Computed values

| compound | space group | theory | shear modulus [GPa] | Young's modulus E [GPa] | Poisson's ratio ν | mass per unit volume [g/cc] | bulk modulus [GPa] | AU | experimental value |
|---|---|---|---|---|---|---|---|---|---|
| trigonal YbMn2Sb2 | P-3m1, No. 164 | r2SCAN+rVV10 | 29.3 | 73.8 | 0.26 | 6.97 | 51.0 | 0.51 | bulk modulus 42.17 GPa (single crystal, single-crystal XRD in a diamond anvil cell) |
| orthorhombic Pr2ZrS5 | Pnma, No. 62 | r²SCAN | 42.4 | 109 | 0.28 | 5.05 | 79.2 | 0.43 | - |
| Sc2MgIn3 | Cmmm | r²SCAN | 38.3 | 96.2 | 0.26 | 5.71 | 65.5 | 0.67 | - |
| Sc4PtAgAu2 | R-3m | r²SCAN | 37.8 | 102 | 0.35 | 9.54 | 115 | 0.27 | - |
| cubic perovskite caesium manganese chloride | - | r2SCAN+U+rVV10 | 21.8 | 54.8 | 0.26 | 3.70 | 37.7 | 0.00 | CsMnCl3 (CsMnCl3 I (rhombohedral, 9-layer), R-3m): density 3.49 g/cm³ (X-ray density) |
| Ti3NbGa2N2 | P3m1 | r²SCAN | 114 | 281 | 0.24 | 6.37 | 179 | 0.09 | - |
| cubic TiVPtZn | F-43m, No. 216 | r²SCAN | 92.4 | 236 | 0.27 | 10.2 | 174 | 1.0 | - |
| cubic La6YS8 | Fm-3m, No. 225 | r2SCAN+rVV10 | 40.7 | 104 | 0.27 | 4.93 | 75.7 | 1.5 | - |